Calculated properties

PET-OMAD-S (machine-learned potential) run on HfPt2 [I4/mmm] finished: formation energy = -1.03 eV per atom
MS-B86bl run on C15 TaV2 finished: DOS within ~0.2 eV of EF = 1.524 states/eV per atom
HSE run on Bi2O6SnSr [R3], biaxially strained by -1.6% in the (10-10) plane finished: computed min. direct gap = 4.411 eV, energy difference ΔE with respect to the unstrained lattice = -15.28 meV atom⁻¹, direction-averaged in-plane stress σip (positive for tension) = 0.302 GPa
MGGAC run on INaO2Sr2 [R-3m] finished: hole effective mass (harmonic mean over directions) = 0.684 m_e
LDA run on Mg3Pb3S2Se4 [P-3m1] finished: average electron effective mass = 0.38 m_e
LAK run on AlCu5NiRu [Pmm2] finished: DOS within ~0.2 eV of EF = 0.716 states/eV per atom
optPBE-vdW run on ordered ScSe0.25S0.75 [Cmmm] finished: DOS within ~0.2 eV of EF = 0.517 states/eV per atom
HSE run on Tl2Te [P-3m1], +1.5% biaxial strain in the (0001) plane finished: mean atomic volume = 37.9 Å3/atom [experiment: unstrained Tl2Te (C2/c): volume = 32.68 Å³/atom (293 K, diffraction)]
r2SCAN+D3(BJ) run on C4H8N10O8 [P-1] (remark: without LO-TO splitting) finished: top zone-centre optical mode = 3472 cm-1
PET-MAD-S 1.6+D3(BJ) (machine-learned potential) run on C7H3ClN2O2 [P-1], 1.5 GPa finished: mean atomic volume = 11.2 Å3/atom [experiment: C7H3ClN2O2 (P-1) at ambient pressure: volume = 12.91 Å³/atom (294 K, diffraction)]
GGA-PBEsol run on AsKLiRb [P2_1/m] finished: formation energy = -0.43 eV per atom
revTPSS run on MoS3SeW, 2D form, in-plane uniaxial ε = -1%, ⊥ shortest lattice translation (remark: doubtful) finished: VBM depth below vacuum = 5.89 eV
EAM (force field) run on Au4Ni [I4/mmm] finished: minimum optical phonon frequency ω_min at the Γ point (imaginary modes negative) = 52.93 cm-1
LDA run on Bi2O8RuTi [Amm2] finished: DOS within ~0.4 eV of EF = 0.382 states/eV per atom
AM05 run on AuCu3 [Pmm2] finished: mean atomic volume = 13.0 Å3/atom [experiment: AuCu3 (Pm-3m): volume = 13.08 Å³/atom (diffraction)]
HSE run on Co6HfNbSi6Ti [Fmm2] finished: formation energy = -0.49 eV per atom
LDA run on Li2SnTe3 [Imm2] finished: formation energy = -0.53 eV per atom
GGA-PBEsol run on MoNb3CrN5 [Imm2] finished: magnetic moment per atom = 0.25 μB per atom
HSE03 run on InScAl2N4 [P3m1], on the lattice of InGaAl2N4 finished: computed min. direct gap = 2.610 eV
r²SCAN run on NbO11PbTaV2 [R3m], biaxially strained by -2% in the (0001) plane finished: strain along the (0001) plane normal = 1.909 %
mBEEF run on AlCu2Ga4InLa2 [Pmm2], biaxially strained by -0.75% in the (100) plane finished: mean atomic volume = 19.5 Å3/atom
HSE run on HgZnSn2Sb4 [Aem2] (remark: doubtful: it includes the strain energy of another functional's geometry) finished: formation energy = -0.05 eV per atom
GGA-PBEsol run on AlLuO3 [R3m], lattice fixed to that of BiAlO3 finished: computed Eg = 3.38 eV
rev-vdW-DF2 run on Lu2CCl2 [R-3m], at 2 GPa (remark: doubtful) finished: average electron effective mass = 0.44 m_e